Calculations on MoNbN₂ [P-3m1, no. 164] (under 5 GPa) with WC yield a V/N of 10.1 Å^3/atom.
Calculations on Zr₂NCl [P-6m2, no. 187] with PET-OMat-S (machine-learned potential) yield a V/N of 15.3 Å^3/atom.
With LDA, we obtain for ordered Mg₀.₅Zn₀.₅Se [P6₃mc, no. 186] (+3.6% biaxial strain parallel to (0001)) a V/N of 24.5 Å^3/atom.
With MACE-MPA-0+D3(BJ) (machine-learned potential), we obtain for wurtzite MgTe a V/N of 33.0 Å^3/atom. In experiments on it, the volume is 33.00 Å³/atom (diffraction).
With PBE, we obtain for HfGeO₄ [P-4m2, no. 115] a V/N of 10.8 Å^3/atom. As measured, HfGeO4 (I41/a) has a volume of 10.34 Å³/atom (diffraction).
Calculations on TaCu₂KSe₄ [Ama2, no. 40] (+1% biaxial strain parallel to (010)) with PET-MAD-S 1.6 (machine-learned potential) yield a V/N of 26.5 Å^3/atom. When unstrained TaCu2KSe4 (Ama2) is measured, the volume is 25.52 Å³/atom (diffraction).
Calculations on GdRu3 [Pm-3m] with PET-OMat-S (machine-learned potential) yield a V/N of 16.7 Å^3/atom.
With PET-MAD-S 1.6 (machine-learned potential), we obtain for YNaS₂ [R-3m, no. 166] a V/N of 22.7 Å^3/atom. As measured, it has a volume of 22.49 Å³/atom (302 K, diffraction).
With RPBE, we obtain for SnNiAg₂ [Pmm2, no. 25] a V/N of 18.0 Å^3/atom.
Calculations on RuCo2NiSi8 [R3m] (-3% uniaxial strain along [0001]) with PBE yield a V/N of 13.4 Å^3/atom.
With PBEsol, we obtain for La2Ru6SiGe3 [P-6m2] (-1.2% biaxial strain in the (0001) plane) a V/N of 16.7 Å^3/atom.
With r2SCAN, we obtain for GaBAsSb [Pmm2, no. 25] a V/N of 20.6 Å^3/atom.